Calculated properties

With GW (G0W0 from PBE), we obtain for Ba2O6SnTi in Pmm2, no. 25 a theoretical band gap of 3.03 eV.
Calculations on Mo4SeS in P-3m1 with rev-vdW-DF2 yield a formation energy of 0.07 eV/atom.
Calculations on TiSi5N8 in I-4 (at 9 GPa) with GFN1-xTB (tight binding) yield an average electron effective mass of 3.52 m0.
Calculations on γ-CMo in P-6m2, no. 187 with DFT (PBE) yield a mean density of states in a window of roughly ±0.2 eV centred on EF of 0.216 states/eV per atom and an average Fermi velocity of 5.521 10⁵ m/s.
Calculations on ordered Hf0.5Zr0.5O2 in I4_1/a, no. 88 with PET-OMat-S (machine-learned potential) yield a volume per atom of 11.4 A^3/atom.
Calculations on ordered SrZr0.5Ti0.5O3 in P4/mmm, no. 123 with LAK (remark: doubtful: it includes the strain energy of another functional's geometry) yield a formation energy of -3.55 eV/atom.
Calculations on CN4Nb4Ta in Amm2, no. 38 with PET-OMAD-S (machine-learned potential) yield a lowest zone-center optical phonon frequency (negative if imaginary) of 98.01 cm⁻¹.
With DFT-LDA, we obtain for BiLiS2 in P3m1, no. 156 (at 6 GPa) a volume per atom of 23.4 A^3/atom.
Calculations on ordered Ba0.5Sr0.5Hf0.5Zr0.5O3 in Pmmm, no. 47 with PBEsol+U yield a theoretical direct gap Eg,dir of 3.372 eV.
When unstrained AsPRu (loellingite, Pnnm) is measured, the density is 7.41 g/cm³ (298 K). Calculations on AsPRu in Pmn2_1, no. 31 (-0.75% uniaxial strain along [001]) with DFT (PBE) yield a unit-cell edge length a of 2.954 angstrom, a unit-cell parameter b of 5.337 angstrom, a c of 6.038 angstrom, a density of 7.221 g/cc, a mean nearest-neighbour distance of 2.354 angstrom and a shortest Ru nearest-neighbour distance of 2.338 angstrom.
Experiment gives unstrained S2W (2H, P63/mmc) a band gap of 1.35 eV (single crystal, 300 K, indirect, optical absorption). Calculations on S2W in P6_3/mmc, no. 194 (+2% biaxial strain in the (0001) plane, other dimensions held) with GW (G0W0 from LDA) yield a theoretical band gap of 1.25 eV.
Calculations on ordered ZnSn0.5Si0.5O3 in R3, no. 146 (-1.2% biaxial strain in the (0001) plane) with rigid-ion Morse (force field) yield a volume per atom of 10.0 A^3/atom.
With MACE-MPA-0 (machine-learned potential), we obtain for Co4MoTi in F-43m, no. 216 a volume per atom of 12.3 A^3/atom.
Experimentally, Al3Ti (I4/mmm) has a density of 3.4 g/cm³. With r2SCAN meta-GGA, we obtain for Al3Ti in Pmm2, no. 25 a density of 3.357 g/cc, a mean nearest-neighbour distance of 2.785 angstrom, a unit-cell edge length a of 2.785 angstrom, a unit-cell parameter b of 4.668 angstrom, a c of 4.902 angstrom and a closest interatomic contact involving aluminum of 2.785 angstrom.
Calculations on VTa2NbO8 in Cmm2 (+1% biaxial strain in the (001) plane) with SevenNet-0 (machine-learned potential) yield a strain-induced change in total energy of 1.898 meV/atom and an average in-plane stress (σxx + σyy)/2 (tensile > 0) of 2.506 GPa.
Calculations on ordered PbGe0.5Si0.5O4 in P-4m2, no. 115 with HSE06@PBE yield a theoretical band gap of 2.41 eV.
Calculations on TaVO5 in P2/m with BLYP (remark: doubtful) yield an average electron effective mass of 1.00 m0.
In the lab, HfO2 (phase not stated) at ambient pressure shows a band gap of 5.8 eV (approximate value). With HSE06@PBE, we obtain for HfO2 in P42/nmc (at 5 GPa) a theoretical band gap of 6.46 eV.
Experimentally, Co (Fm-3m) has a saturation moment per atom of 1.7 μB (close-packed cubic). With TPSS, we obtain for Co in Fm-3m, no. 225 a magnetic moment of 1.69 Bohr magnetons per atom.
With r2SCAN meta-GGA, we obtain for monoclinic HNaO (+1% biaxial strain in the (001) plane) an average electron effective mass of 0.51 m0.
With PET-MAD-S 1.6+D3(BJ) (machine-learned potential), we obtain for ordered W0.5Mo0.5O2 in P-3m1, no. 164 a volume per atom of 11.6 A^3/atom.
Calculations on ordered LiFeP0.5As0.5 in P4mm, no. 99 with MACE-MPA-0 (machine-learned potential) (remark: without LO-TO splitting) yield a highest phonon wavenumber at q = 0 (without LO–TO splitting) of 376 cm⁻¹.
Calculations on half-Heusler YAuSn in F-43m with rev-vdW-DF2 yield a modulus of rigidity (Hill average) of 42.16 GPa, a Hill-averaged Young's modulus of 108.2 GPa, a C11 of 133.5 GPa, a C12 of 58.29 GPa, a C44 of 45.48 GPa and a Voigt-Reuss-Hill Poisson ratio ν_VRH of 0.284.
Experiment gives unstrained AlF6K2Na (Fm-3m) a highest zone-centre phonon of 590 cm⁻¹ (infrared band). With DFT (PBEsol), we obtain for elpasolite (AlF6K2Na) (+2% biaxial strain in the (111) plane, other dimensions held) (remark: without LO-TO splitting) a highest phonon wavenumber at q = 0 (without LO–TO splitting) of 556 cm⁻¹.
Calculations on ordered Cd0.5Mg0.5Te in P3m1, no. 156 with PET-OMAD-S (machine-learned potential) yield a formation energy of -0.60 eV/atom.
With DFT (PBEsol), we obtain for ordered In0.5Al1.5O3 in C2/m, no. 12 an average electron effective mass of 0.34 m0.
Calculations on AlO3Sc in R3m, no. 160 with MACE-MPA-0+D3(BJ) (machine-learned potential) (remark: doubtful: the cell is unstable against strain in DFT) yield a C11 of 129.5 GPa, a C12 of 250.9 GPa, a C13 of 107.7 GPa, a C33 of 220.9 GPa and a C44 of 41.98 GPa.
With DFT (PBE), we obtain for Ge2N2O in Cmc2_1, no. 36 (+1% biaxial strain in the (100) plane) an average electron effective mass of 0.31 m0.
With PET-OMat-S (machine-learned potential), we obtain for L10 CuNi (-0.5% uniaxial strain along [110]) a strain-induced change in total energy of 0.076 meV/atom and a uniaxial stress (tension positive) of -0.459 GPa.
With DFT (PBEsol), we obtain for GeNi2 in P6_3/mmc, no. 194 (at 4.5 GPa) a volume per atom of 11.2 A^3/atom.
With DFT (PBEsol), we obtain for HfPdPtSi2Zr in Pmc2_1, no. 26 (+1.6% biaxial strain in the (010) plane) a volume per atom of 16.2 A^3/atom.
Calculations on CuSbTe2 in R3m, no. 160 (at 6 GPa) with DFT (PBE) yield a volume per atom of 23.8 A^3/atom.